PBEsol gives ordered InP₀.₂₅Sb₀.₇₅ [Pmm2, #25] a mean atomic volume of 32 Å³/atom.

PET-MAD-S 1.6 (machine-learned potential) gives GeO₂ [C222₁, #20] (ε_biax = -2% in the (001) plane) a mean atomic volume of 16 Å³/atom. As measured, unstrained GeO2 (P42/mnm) has a volume of 9.23 Å³/atom (diffraction).

LDA gives Cu₃AgBr₄ (copper silver bromide) [P4̄3m, #215] a mean atomic volume of 23 Å³/atom.

MACE-MPA-0 (machine-learned potential) gives intermetallic Co₃Al [P3̄m1, #164] a mean atomic volume of 12 Å³/atom.